{"formula": "orthorhombic NiGe", "sg": "Pnma", "xc": "WC", "volume per atom [A^3/atom]": 13.2, "experimental value": "volume = 13.40 Å³/atom (diffraction)"}